Computed values

With GGA-PBEsol, we obtain for Na₂NiCl₄ (I4₁/amd, no. 141) (+1.5% biaxial strain in the (001) plane) (remark: doubtful: the average over energy may be far from the value at the Fermi level itself, and can even change the other way) a D(E) averaged from about 0.4 eV below to about 0.4 eV above E_F of 0.512 states/eV per atom.
Calculations on 4H-Si (+1% biaxial strain in the (11-20) plane) with GGA-PBE yield an atomic volume of 20.7 Å^3/atom. In experiments on unstrained Si (Fd-3m), the volume is 20.02 Å³/atom (298 K, diffraction).
With GGA-PBE, we obtain for NaCrO₂ (C2/m, no. 12) a maximum atom-resolved spin moment of 2.354 Bohr magnetons.
Calculations on CuSbBiS (P4/nmm) (at 3 GPa) with LDA yield an atomic volume of 20.9 Å^3/atom.
With SevenNet-0 (machine-learned potential), we obtain for Sr2ScTaO6 (P4/mmm) a lowest zone-centre optic mode frequency (negative when imaginary) of -69.62 cm-1.
Calculations on tetragonal PbTiO3 (P4mm) (-1.5% uniaxial strain along [100]) with HSE06 yield a calculated minimum direct band gap of 3.800 eV.
With LDA, we obtain for Si3As4 (P-43m) (on the lattice of Ge3As4) a bulk modulus of 51 GPa.
With PET-OMat-S (machine-learned potential), we obtain for hexagonal Mg₂Ni (+2.4% biaxial strain in the (11-20) plane) an E_strained − E_unstrained of 7.287 meV/atom and a ⟨σ_∥⟩ (tension positive) of 2.778 GPa.
With LDA+U, we obtain for Li₄CoF₇ (F4̄3m, no. 216) (+1.5% biaxial strain in the (001) plane) a maximum atom-resolved spin moment of 3.249 Bohr magnetons.
Calculations on CdZnW₂O₈ (P2, no. 3) (+3% uniaxial strain along [010]) with LDA yield a cell parameter a of 4.727 Å, a cell length b of 5.942 Å, a lattice constant c of 4.934 Å, a mass density of 8.070 g cm⁻³, a nearest-neighbor distance averaged over all atoms of 1.886 Å and a shortest Zn–X distance (X in the first shell) of 2.022 Å.
With rev-vdW-DF2, we obtain for MoReS₂Se₂ (P6̄m2, no. 187) (+1% biaxial strain in the (0001) plane) a D(E) averaged from about 0.2 eV below to about 0.2 eV above E_F of 0.461 states/eV per atom, an E_strained − E_unstrained of 1.989 meV/atom and a ⟨σ_∥⟩ (tension positive) of 1.560 GPa.
Calculations on YB₆ (Pm3̄m, no. 221) with optB88-vdW yield a D(E) averaged from about 0.2 eV below to about 0.2 eV above E_F of 0.123 states/eV per atom, a Hill-averaged Young's modulus of 206.1 GPa, an elastic stiffness constant C11 of 454.4 GPa and an elastic stiffness constant C12 of 30.76 GPa. Experiment gives YB6 (Pm-3m) a Young's modulus of 383 GPa.
Calculations on HfN (Fm-3m) (at 9 GPa) with AM05 yield an atomic volume of 11.1 Å^3/atom. As measured, HfN (Fm-3m) at ambient pressure has a volume of 11.53 Å³/atom (diffraction).
Calculations on Janus SnSSe with SevenNet-l3i5+D3(BJ) (machine-learned potential) yield an elastic stiffness constant C44 of 9.02 GPa.
With PET-OMat-S (machine-learned potential), we obtain for Li2FeO3 (Cmc21) (+2% biaxial strain in the (100) plane) an atomic volume of 11.4 Å^3/atom.
Calculations on a freestanding sheet of PtSSe with GGA-PBE yield a calculated minimum direct band gap of 1.581 eV.
Calculations on TlGaSTe (Pm, no. 6) with GGA-PBE yield a mass density of 5.593 g cm⁻³, a nearest-neighbor distance averaged over all atoms of 2.570 Å, a cell parameter a of 6.112 Å, a cell length b of 4.140 Å, a lattice constant c of 10.18 Å and a cell angle beta (conventional cell) of 91.36 deg.
With optB88-vdW, we obtain for NbTiSiGe (Pmmm, no. 47) (at 10 GPa) a D(E) averaged from about 0.2 eV below to about 0.2 eV above E_F of 0.576 states/eV per atom and an average Fermi velocity of 4.816 10⁵ m/s.
With PET-MAD-S 1.6 (machine-learned potential), we obtain for PbSiGe₂ (P3m1, no. 156) an isotropic shear modulus μ (Hill approximation) of 29.04 GPa, a Hill-averaged Young's modulus of 74.18 GPa, an elastic stiffness constant C11 of 94.20 GPa, an elastic stiffness constant C12 of 37.89 GPa, an elastic stiffness constant C13 of 28.81 GPa and an elastic stiffness constant C33 of 120.9 GPa.
Calculations on YAlN2 (P-6m2) with SevenNet-l3i5+D3(BJ) (machine-learned potential) yield an elastic stiffness constant C44 of 94.11 GPa and a ν_H of 0.362.
Calculations on Na2BaMgP2O8 (P-3) (-2.25% biaxial strain in the (0001) plane, other dimensions held) with HSE06@PBE yield a calculated bandgap energy of 7.12 eV.
With GGA-PBE, we obtain for Na₈SeS₃ (Pm3̄m, no. 221) (remark: without LO-TO splitting) a top zone-centre optical mode of 242 cm-1.
Calculations on B₂AsSb (P3m1, no. 156) with GGA-PBE yield a calculated minimum direct band gap of 1.086 eV.
With r²SCAN, we obtain for Na2SnBr3I3 (Fmm2) an effective mass of electrons of 0.47 m0.